DFT results

* δ-tungsten mononitride, pressure: 4 GPa: DFT-PBE unit-cell parameter a 2.856 angstrom, c lattice constant 2.897 angstrom, density 16.06 g/cc, mean nearest-neighbour distance 2.194 angstrom, shortest center-to-vertex distance in the W coordination polyhedron 2.194 angstrom, distance from W to its farthest first-shell neighbor 2.194 angstrom; vs expt.: WN (delta, hexagonal, P-6m2) at ambient pressure: a = 2.893, c = 2.826 Å; WN (hexagonal, P-6m2) at ambient pressure: density = 15940 kg/m³
* CrTiCN in Cm, ε_[010] = +3.6%, uniaxial: DFT-PBE unit-cell parameter a 5.095 angstrom, b-axis length 3.131 angstrom, c lattice constant 5.072 angstrom, density 5.505 g/cc, mean nearest-neighbour distance 2.066 angstrom, shortest center-to-vertex distance in the C coordination polyhedron 2.039 angstrom
* Gd3NCl6 in P-1: PBE+U unit-cell parameter a 7.184 angstrom, b-axis length 8.266 angstrom, c lattice constant 9.942 angstrom
* ZrTaNb4N6 in C2/m, pressure: 2.5 GPa: DFT-r2SCAN unit-cell parameter a 16.25 angstrom, b-axis length 3.125 angstrom, c lattice constant 5.420 angstrom, density 9.248 g/cc, mean nearest-neighbour distance 2.191 angstrom, shortest center-to-vertex distance in the Nb coordination polyhedron 2.171 angstrom
* YSc4GaN6 in Cm: DFT-r2SCAN unit-cell parameter a 10.22 angstrom, b-axis length 4.559 angstrom, c lattice constant 6.442 angstrom, density 4.953 g/cc, mean nearest-neighbour distance 2.187 angstrom, ∠(a, c) of the conventional cell 109.2 deg
* Mg2CdSnO4 in P4mm: DFT-PBE unit-cell parameter a 3.961 angstrom, c lattice constant 7.779 angstrom, density 4.677 g/cc, mean nearest-neighbour distance 2.089 angstrom
* Au3Cu2Ag3 in P-4m2, +1.5% isotropic strain within the (001) plane: DFT-PBE unit-cell parameter a 4.100 angstrom, c lattice constant 7.901 angstrom, density 13.02 g/cc, mean nearest-neighbour distance 2.843 angstrom, shortest center-to-vertex distance in the Cu coordination polyhedron 2.839 angstrom, distance from Cu to its farthest first-shell neighbor 2.899 angstrom
* L12 Au3Ni in Pm-3m, pressure: 4 GPa: DFT-PBEsol unit-cell parameter a 3.944 angstrom, density 17.59 g/cc, mean nearest-neighbour distance 2.788 angstrom, shortest center-to-vertex distance in the Au coordination polyhedron 2.788 angstrom, distance from Au to its farthest first-shell neighbor 2.788 angstrom, ΔV/V -2.049 %
* TiTaSiGe in Pmmm, ε_[100] = -1%, uniaxial: DFT-PBE unit-cell parameter a 3.579 angstrom, b-axis length 4.669 angstrom, c lattice constant 7.621 angstrom, density 8.593 g/cc, mean nearest-neighbour distance 2.599 angstrom, shortest center-to-vertex distance in the Ge coordination polyhedron 2.582 angstrom
* MnTe (manganese(II) telluride) in P63/mmc, -1% isotropic strain within the (0001) plane: DFT-PBEsol unit-cell parameter a 3.931 angstrom, density 7.262 g/cc, mean nearest-neighbour distance 2.754 angstrom, shortest center-to-vertex distance in the Mn coordination polyhedron 2.754 angstrom, strain along the (0001) plane normal 0.769 %; vs expt.: unstrained MnTe (NiAs type, P63/mmc): a = 4.12, c = 6.7 Å (composition may deviate from nominal); unstrained MnTe (hexagonal, P63/mmc): density = 6 g/cm³ (298 K)
* ScNbNi2 in Pm, ε_[001] = -3%, uniaxial: DFT-PBE unit-cell parameter a 3.070 angstrom, b-axis length 4.169 angstrom, c lattice constant 4.934 angstrom, density 6.919 g/cc, mean nearest-neighbour distance 2.582 angstrom, shortest center-to-vertex distance in the Ni coordination polyhedron 2.562 angstrom
* ordered Ga1.5Al0.5O3 in R3, ε_[0001] = +0.75%, uniaxial: DFT-PBEsol unit-cell parameter a 4.940 angstrom, c lattice constant 13.44 angstrom, density 5.824 g/cc, mean nearest-neighbour distance 1.909 angstrom, shortest center-to-vertex distance in the O coordination polyhedron 1.884 angstrom, distance from O to its farthest first-shell neighbor 2.103 angstrom
* In2SbCl in Pmn21, -2% uniaxial strain along [010]: DFT-PBEsol unit-cell parameter a 4.531 angstrom, b-axis length 9.061 angstrom, c lattice constant 5.545 angstrom, density 5.643 g/cc, mean nearest-neighbour distance 2.700 angstrom, shortest center-to-vertex distance in the In coordination polyhedron 2.596 angstrom
* TiNbN2 in C2/m, ε_[010] = -0.75%, uniaxial: DFT-PBEsol unit-cell parameter a 10.08 angstrom, b-axis length 3.010 angstrom, c lattice constant 5.304 angstrom, density 7.093 g/cc, mean nearest-neighbour distance 2.121 angstrom, shortest center-to-vertex distance in the N coordination polyhedron 2.081 angstrom
* ZrTa4C5 in C2/m, +2.4% isotropic strain within the (001) plane: DFT-r2SCAN unit-cell parameter a 10.82 angstrom, b-axis length 3.261 angstrom, c lattice constant 7.764 angstrom, density 12.26 g/cc, mean nearest-neighbour distance 2.230 angstrom, shortest center-to-vertex distance in the Zr coordination polyhedron 2.292 angstrom
* Ti4CrN5 in R-3m, pressure: 6 GPa: DFT-PBE unit-cell parameter a 2.984 angstrom, c lattice constant 35.91 angstrom, density 5.641 g/cc, mean nearest-neighbour distance 2.091 angstrom, shortest center-to-vertex distance in the Ti coordination polyhedron 2.102 angstrom, distance from Ti to its farthest first-shell neighbor 2.116 angstrom
* ordered W0.5Mo0.5N in Pmm2: DFT-PBEsol unit-cell parameter a 2.845 angstrom, b-axis length 2.855 angstrom, c lattice constant 4.933 angstrom, density 12.75 g/cc, mean nearest-neighbour distance 2.161 angstrom, shortest center-to-vertex distance in the W coordination polyhedron 2.146 angstrom
* CaBi2SnO6 in R-3, -1.5% biaxial strain in the (0001) plane: DFT-PBE unit-cell parameter a 6.008 angstrom, c lattice constant 14.61 angstrom, density 7.341 g/cc, mean nearest-neighbour distance 2.169 angstrom, shortest center-to-vertex distance in the O coordination polyhedron 2.095 angstrom, distance from O to its farthest first-shell neighbor 2.458 angstrom
* FeNiO2 in C2/m: DFT-PBEsol unit-cell parameter a 5.349 angstrom, b-axis length 2.842 angstrom, c lattice constant 4.990 angstrom, density 6.703 g/cc, mean nearest-neighbour distance 2.063 angstrom, ∠(a, c) of the conventional cell 106.9 deg
* Li16Nb2N8O in R-3, -0.75% isotropic strain within the (11-20) plane: DFT-PBE unit-cell parameter a 5.950 angstrom, c lattice constant 25.26 angstrom, density 2.717 g/cc, mean nearest-neighbour distance 2.005 angstrom, shortest center-to-vertex distance in the O coordination polyhedron 1.958 angstrom, distance from O to its farthest first-shell neighbor 2.047 angstrom; vs expt.: unstrained Li16Nb2N8O (R-3): a = 5.984 Å (single crystal, single-crystal diffraction)
* PdNiGe2 in P21/m, -1% isotropic strain within the (001) plane: DFT-PBE unit-cell parameter a 5.550 angstrom, b-axis length 3.522 angstrom, c lattice constant 6.176 angstrom, density 8.540 g/cc, mean nearest-neighbour distance 2.415 angstrom, shortest center-to-vertex distance in the Ni coordination polyhedron 2.355 angstrom
* WTe2 (tungsten telluride), nanosheet, +1% in-plane uniaxial strain perpendicular to the shortest lattice vector: DFT-PBEsol unit-cell parameter a 3.415 angstrom, b-axis length 6.303 angstrom, mean nearest-neighbour distance 2.728 angstrom, vertical height h between the lowest and highest atoms 4.149 angstrom, shortest center-to-vertex distance in the W coordination polyhedron 2.689 angstrom, distance from W to its farthest first-shell neighbor 2.835 angstrom
* Cs2PbSnBr6 in P4/m, pressure: 4 GPa: DFT (LDA) unit-cell parameter a 7.539 angstrom, c lattice constant 5.691 angstrom, density 5.499 g/cc, mean nearest-neighbour distance 2.909 angstrom, ⟨dNN⟩ (Br site, 2-fold coordination) 2.810 angstrom
* NaScHf2O6 in Pmm2, pressure: 3 GPa: DFT-PBEsol unit-cell parameter a 3.950 angstrom, b-axis length 8.100 angstrom, c lattice constant 4.098 angstrom, density 6.596 g/cc, mean nearest-neighbour distance 2.062 angstrom, distance from Hf to its farthest first-shell neighbor 2.139 angstrom
* LiNbO3 in P21/c, -1.5% uniaxial strain along [010]: DFT-PBEsol unit-cell parameter a 6.250 angstrom, b-axis length 8.068 angstrom, c lattice constant 9.451 angstrom, density 4.121 g/cc, mean nearest-neighbour distance 1.902 angstrom, shortest center-to-vertex distance in the Li coordination polyhedron 1.902 angstrom; vs expt.: unstrained LiNbO3 (point group 3m, R3c): density = 4.7 g/cm³ (single crystal)
* HfPt3Se8, nanosheet: DFT-PBEsol unit-cell parameter a 3.705 angstrom, b-axis length 12.40 angstrom, mean nearest-neighbour distance 2.518 angstrom, vertical height h between the lowest and highest atoms 3.188 angstrom, shortest center-to-vertex distance in the Hf coordination polyhedron 2.655 angstrom, distance from Hf to its farthest first-shell neighbor 2.664 angstrom
* GeSi11 in P3m1: DFT-PBEsol unit-cell parameter a 3.838 angstrom, c lattice constant 19.04 angstrom, density 2.609 g/cc, mean nearest-neighbour distance 2.355 angstrom
* CsNaCoO2 in Cccm: PBE+U unit-cell parameter a 9.811 angstrom, b-axis length 10.36 angstrom, c lattice constant 6.761 angstrom
* ordered InP0.25As0.75 in Pmm2: DFT-PBE unit-cell parameter a 4.336 angstrom, b-axis length 8.685 angstrom, c lattice constant 6.124 angstrom, density 5.149 g/cc, mean nearest-neighbour distance 2.634 angstrom, shortest center-to-vertex distance in the P coordination polyhedron 2.596 angstrom
* Li2Co2O3 in P43212: PBE+U unit-cell parameter a 5.921 angstrom, c lattice constant 8.432 angstrom
* Ni2Ga2O5 in P63/mmc: PBE+U unit-cell parameter a 3.224 angstrom, c lattice constant 22.22 angstrom
* TiCr2Si6 in C222: DFT-PBE unit-cell parameter a 4.578 angstrom, b-axis length 7.846 angstrom, c lattice constant 6.343 angstrom, density 4.670 g/cc, mean nearest-neighbour distance 2.472 angstrom